[HSE06] platinum gallium germanide Pt6Ga8Ge (space group R-3), (0001) surface, d_slab = 10.5 Å (remark: doubtful: it includes the strain energy of another functional's geometry): surface formation energy = 1.20 J/m²
[HSE06] In4GaP2Sb3 (space group P1), Zn_In (site 1 of 4), 1 in every 16 substituted (remark: doubtful: it includes the strain energy of another functional's geometry): substitution energy = 0.53 eV
[r²SCAN] Ti-V-Ga compound Ti4VGa5 (space group P4/mmm), (110) surface, d_slab = 3.9 Å (remark: doubtful: the cells may be in different spin or electronic states, so their differences needn't come from the stated change): surface formation energy = 1.45 J/m²
[r2SCAN+D3(BJ)+SOC] hafnium titanium carbide HfTi4C5 (space group I4/m), (100) surface, d_slab = 10.3 Å: work function φ = 4.15 eV
[HSE06] uranium vanadium oxide UV2O6 (space group P-31m), Nb_V, 16.7% Nb-doped (remark: doubtful): electronic DOS in a window of about ±0.4 eV centered on the Fermi energy = 0.121 states/eV per atom, electron spin polarization in an energy window around EF = 100 %
[r²SCAN] PdAu2In (space group I-4m2), Mg substituting for In, 1 in 8: substitution energy = -0.85 eV
[r2SCAN+rVV10] Pb3Zn2S2Te3 (space group Cm), (010) surface, d_slab = 8.2 Å (remark: doubtful: it includes the strain energy of another functional's geometry): surface formation energy = 0.39 J/m²
[r²SCAN] Ti-Ta-Mo-Al compound TiTaMoAl (space group P4mm), (110) surface, d_slab = 4.6 Å: mean nearest-neighbor separation = 2.637 Å, slab thickness between the outermost nuclei = 3.139 Å, minimum interatomic distance = 2.561 Å
[rev-vdW-DF2] AlIn2GaSe2S2 (space group Cm): cell volume per atom = 23.9 A^3/atom
[r²SCAN] Ru-Pt-Pd compound RuPt6Pd (space group P4/mmm): electronic DOS in a window of about ±0.4 eV centered on the Fermi energy = 1.363 states/eV per atom
[r²SCAN] Ti4AlGeC2 (space group P-6m2), Sb_Ge, 1 in every 4 substituted: lattice constant a = 3.087 Å, c = 13.37 Å, doped-site bond distance d_avg, averaged over the 12 nearest neighbours = 2.945 Å, volumetric strain based on volume per atom = 1.420 %
[LDA] CaCu2S2 (space group P-3m1): calculated max. energy gap near EF = 0.975 eV, calculated energy gap between occupied and unoccupied states = 0.975 eV
[rev-vdW-DF2] VCl3 (space group R-3): calculated energy band gap = 0.00 eV [lab value: VCl3 (R-3): band gap = 2.08 eV (film, 1 layer, 4.3 K, scanning tunnelling spectroscopy)]
[r²SCAN] Mg-Ir-Zn compound MgIrZn2 (space group I-4m2), Ag_Mg, 1 in every 9 substituted: electronic DOS in a window of about ±0.4 eV centered on the Fermi energy = 0.355 states/eV per atom
[WC] scandium rhodium germanide ScRhGe (space group Pnma): electronic DOS in a window of about ±0.4 eV centered on the Fermi energy = 0.493 states/eV per atom
[revTPSS] 2H-AlP, (11-20) surface, d_slab = 7.7 Å: IP = 5.90 eV
[r²SCAN] Co4B6O13 (space group I-43m), Cu_i[0], 46-atom host supercell (remark: not the ground state): largest host-atom relaxation distance = 0.280 Å
[BEEF-vdW] BaFeP (space group P4/nmm): electronic DOS in a window of about ±0.2 eV centered on the Fermi energy = 0.783 states/eV per atom
[r²SCAN] Ga5P3Se3 (space group Pm), Cl substituting for Se (3-fold site), 1 in 9: lattice constant a = 3.892 Å, b = 11.61 Å, c = 5.514 Å, doped-site bond distance d_avg, averaged over the 3 nearest neighbours = 2.545 Å, volumetric strain based on volume per atom = 1.185 %
[r²SCAN] Hf4SiP (space group P4/mcc), (101) surface, d_slab = 10.1 Å: surface formation energy = 2.21 J/m²
[r²SCAN] Mg-Y-Zn compound Mg8YZn4 (space group I4/mmm), Li_Mg (14-fold site), 1 in every 32 substituted: electronic DOS in a window of about ±0.4 eV centered on the Fermi energy = 0.325 states/eV per atom
[PBEsol] Ni8In (space group I4/mmm), (110) surface, 10.7 Å film: surface formation energy = 2.76 J/m²
[HSE06] AgCuIn2Sn2S8 (space group Imm2), V_S[0] (next to 1 Cu, 2 In and 1 Sn), 28-atom host supercell: calculated max. energy gap near EF = 0.219 eV, calculated energy gap between occupied and unoccupied states = 0.219 eV
[LDA] 6H-BaRuO3 (space group P63/mmc) (remark: doubtful: it includes the strain energy of another functional's geometry): heat of formation = -2.22 eV atom⁻¹
[PBEsol] cesium potassium silver antimonide Cs3K2AgSb2 (space group R-3m) (remark: without LO-TO splitting): maximum zone-center phonon frequency (no LO-TO splitting) = 183 1/cm
[PBEsol] Al5P3AsSb (space group R3m), (11-20) surface, d_slab = 4.0 Å: surface formation energy = 0.65 J/m²
[r2SCAN+SOC] Ta5Te2, Nb substituting for Ta (next to 13 Ta and 1 Te) in a sheet, 1 in 20: electronic DOS in a window of about ±0.4 eV centered on the Fermi energy = 0.645 states/eV per atom
[PBEsol] silver tin selenide Ag2SnSe3 (space group Cmc21): cell volume per atom = 27.0 A^3/atom
[r²SCAN] Ag2HgSnSTe3 (space group Cm): lattice constant a = 8.823 Å, b = 9.000 Å, c = 7.674 Å, ρ = 6.293 g cm⁻³, mean nearest-neighbor separation = 2.630 Å, S–neighbour distance averaged over the 4 closest atoms = 2.562 Å
[LDA] rubidium aluminum sulfide RbAlS2 (space group Ama2): conduction-band effective mass = 0.35 m₀
[r²SCAN] niobium fluoride Nb2F5 (space group Im-3m), V_F[0] (site 2 of 2), 42-atom host supercell: mean outward relaxation of the nearest neighbours around the defect = 0.040 Å, largest host-atom relaxation distance = 0.130 Å
[HSE06] Mn-Fe-Pd-Ni compound MnFe2PdNi2 (space group P4/mmm), (110) surface, d_slab = 7.4 Å: calculated energy band gap = 0.00 eV